First-principles data

PBE+D4 run on Al4TeSe2S (P3m1), +2.25% shear strain between [1-100] and [0001] finished: energy relative to the unstrained cell = 0.389 meV/atom, shear stress = 0.227 GPa
GFN1-xTB (tight binding) run on NbRu3O8 (Cmmm), at 2 GPa finished: volume = 10.6 Å³ per atom
MACE-MPA-0 (machine-learned potential) run on Hf6ZrTaN8 (Fmm2, No. 42) finished: lowest optical phonon at the zone centre (negative if imaginary) = 105.8 cm⁻¹
PBE+U run on La2VCrO6 (P21/c) finished: lattice constant a = 5.576 Å, lattice constant b = 5.634 Å, lattice constant c = 9.674 Å, β of the conventional cell = 125.0 °
DFT-PBE run on Ga3N2As (Imm2) finished: volume = 15.0 Å³ per atom
DFT-PBEsol run on cubic cesium cadmium chloride finished: Poisson's ratio (Hill average) = 0.302, longitudinal speed of sound in a polycrystal = 3.736 km/s, transverse speed of sound in a polycrystal = 1.988 km/s, elastic Debye temperature = 217.5 K
DFT-PBEsol run on Hf2CrN3 (C2/c, No. 15) finished: lattice constant a = 5.328 Å, lattice constant b = 9.323 Å, lattice constant c = 5.391 Å, density = 11.82 g/cm³, mean distance to the nearest neighbour = 2.160 Å, β of the conventional cell = 108.9 °
DFT (LDA) run on TiSnTe4 (P3m1, No. 156) finished: density of states within about 0.2 eV of the Fermi level = 0.617 states/eV per atom
DFT-PBE run on TiWO5 (Amm2, No. 38), uniaxial strain ∥ [010]: +1.6% finished: density of states within about 0.2 eV of the Fermi level = 0.074 states/eV per atom
PET-OMat-S (machine-learned potential) run on CsPbBrCl2 perovskite (P4/mmm, No. 123) (remark: without LO-TO splitting) finished: highest zone-center phonon frequency = 103 cm⁻¹
DFT-r2SCAN run on AgTlVO4 (Pnma, No. 62) finished: largest spin moment on one atom = 0.000 μB
PBE+U run on Co3InGaO6 (Cm, No. 8) finished: largest spin moment on one atom = 2.670 μB
DFT-r2SCAN run on SrBaTi2O6 (Fm-3m, No. 225) (remark: doubtful: it includes the strain energy of another functional's geometry) finished: formation energy = -3.44 eV per atom
DFT-PBE run on NbAl5 (R-3c, No. 167) (remark: doubtful: the average over energy may be far from the value at the Fermi level itself, and can even change the other way) finished: density of states within about 0.4 eV of the Fermi level = 0.296 states/eV per atom
PBE+D3(BJ) run on BiSbS3 (R3m) finished: volume = 24.5 Å³ per atom
PET-OMAD-S+D3(BJ) (machine-learned potential) run on BaB6 (Pm-3m), -3.6% biaxial strain in the (110) plane finished: energy relative to the unstrained cell = 33.80 meV/atom, mean in-plane stress, positive in tension = -14.77 GPa
DFT-PBE run on KLiTa2O6 (R3, No. 146) finished: volume = 12.9 Å³ per atom
DFT (LDA) run on Pb2SSe, sheet finished: ionization potential = 4.53 eV
MACE-MPA-0 (machine-learned potential) run on rock-salt indium nitride, uniaxial strain ∥ [001]: -0.75% finished: volume = 12.9 Å³ per atom [experiment: unstrained InN (P63mc): volume 15.39 Å³/atom (diffraction)]
DFT-PBE run on W5Ta (Cmmm, No. 65) finished: volume = 16.4 Å³ per atom
DFT-PBE run on AuZr2 (I4/mmm, No. 139), in the unit cell of CuZr2 finished: density of states within about 0.2 eV of the Fermi level = 0.491 states/eV per atom
LDA (VWN) run on manganese telluride (MnTe) (P63/mmc, No. 194) finished: mean Fermi velocity = 3.012 10⁵ m/s, largest spin moment on one atom = 3.670 μB [experiment: ordered moment 5 μB (NiAs type, for Mn)]
rigid-ion Morse (force field) run on cuprite (copper(I) oxide), uniaxial strain ∥ [111]: +3% finished: volume = 13.0 Å³ per atom [experiment: unstrained Cu2O (Pn-3m): volume 12.96 Å³/atom (diffraction)]
DFT-PBE run on Ga2ScN3 (P63mc, No. 186), in the unit cell of Ga2AlN3 finished: theoretical smallest direct gap = 2.740 eV
PBE+U run on Ag2FeO2F (C2/m) finished: largest spin moment on one atom = 4.260 μB
RPBE run on Tl2VCS (P-6m2, No. 187) finished: theoretical band gap = 0.00 eV
MACE-MPA-0 (machine-learned potential) run on Ga2AlP2N (P3m1) (remark: without LO-TO splitting) finished: highest zone-center phonon frequency = 578 cm⁻¹
DFT-HSE06 run on RuWO5 (I4mm) finished: theoretical band gap = 0.00 eV
DFT-PBEsol run on MgSiO3 (C2/m), +2% biaxial strain in the (001) plane finished: volume = 9.4 Å³ per atom [experiment: unstrained MgSiO3 (Pbca): volume 10.42 Å³/atom (diffraction)]
DFT-PBEsol run on ScLaBiFeO6 (R3), +2.4% biaxial strain in the (0001) plane, other dimensions held (remark: doubtful) finished: hole mass (harmonic mean over directions) = 5.804 m_e
GFN1-xTB (tight binding) run on In7P5As2 (R3m, No. 160), uniaxial strain ∥ [0001]: +2.4% finished: energy relative to the unstrained cell = 3.740 meV/atom, uniaxial stress, positive in tension = 1.886 GPa
PET-MAD-S 1.6 (machine-learned potential) run on TaNbRu2 (P4/mmm) (remark: doubtful: it relaxed to a cell whose proportions differ from the given one's by over 8%) finished: lowest optical phonon at the zone centre (negative if imaginary) = 100.5 cm⁻¹